Crystal & Space group & Case & Functional & Result & experiment \\
\hline
orthorhombic CsAuSe & #63 & (001) biaxial strain, ε = +1.5% & DFT (PBEsol) & calculated lowest direct band-gap energy E_dir 1.843 eV & - \\
monoclinic GaAl5As6 & #6 & - & DFT-LDA & calculated lowest direct band-gap energy E_dir 1.417 eV & - \\
hexagonal WMoS4 & #187 & (0001) biaxial strain, ε = -1.5% & optB88-vdW & calculated lowest direct band-gap energy E_dir 1.738 eV & unstrained Mo0.5W0.5S2 (alloy, P63/mmc): smallest direct gap = 1.86 eV (300 K, A exciton transition energy, exciton binding not added) \\
monoclinic Sc3InAl2N6 & #5 & -3% uniaxial strain parallel to [001] & PBE0 & calculated lowest direct band-gap energy E_dir 3.630 eV & - \\
rutile manganese difluoride & #136 & - & HSE06 hybrid DFT & calculated lowest direct band-gap energy E_dir 4.886 eV; maximum spin magnetic moment on a single atom 4.284 Bohr magnetons & band gap = 9.0 eV (rutile), ordered moment = 5 μB (rutile, for Mn) \\
rhombohedral barium titanium oxide & - & - & DFT (PBE) & calculated lowest direct band-gap energy E_dir 3.071 eV & BaTiO3 (tetragonal, P4mm): smallest direct gap = 3.05 eV (single crystal, 298 K, from k^2 extrapolation, optical absorption edge) \\
seifertite (silicon dioxide) & - & - & r2SCAN meta-GGA & calculated lowest direct band-gap energy E_dir 6.585 eV & SiO2 (P42/mnm): optical gap = 8.75 eV (single crystal, 290 K, optical absorption threshold) \\
W2SeTe3 & P3m1 & - & optB88-vdW & calculated lowest direct band-gap energy E_dir 0.694 eV & - \\
CsCl-type cesium bromide & #221 & - & GW (G₀W₀@PBE) & calculated lowest direct band-gap energy E_dir 6.497 eV & band gap = 7.3 eV \\
Al2PAs & P3m1 & - & r2SCAN meta-GGA & calculated lowest direct band-gap energy E_dir 2.388 eV & - \\
WO2 & - & sheet & r2SCAN meta-GGA & calculated lowest direct band-gap energy E_dir 2.163 eV & - \\
SnSiO4 & Cmmm & - & HSE06@PBE & calculated lowest direct band-gap energy E_dir 4.037 eV & - \\
monoclinic SiGe & #8 & - & HSE06 hybrid DFT & calculated lowest direct band-gap energy E_dir 1.232 eV & - \\
wurtzite CuCl & P63mc & - & GW (G₀W₀@LDA) & calculated lowest direct band-gap energy E_dir 1.821 eV & CuCl (F-43m): band gap = 3.31 eV \\
Cd4SSe2Te & Pmm2 & -2% uniaxial strain along [010] & optB88-vdW & calculated lowest direct band-gap energy E_dir 0.305 eV & - \\
MoSeTe & - & 2D sheet & HSE06 hybrid DFT & calculated lowest direct band-gap energy E_dir 1.635 eV & - \\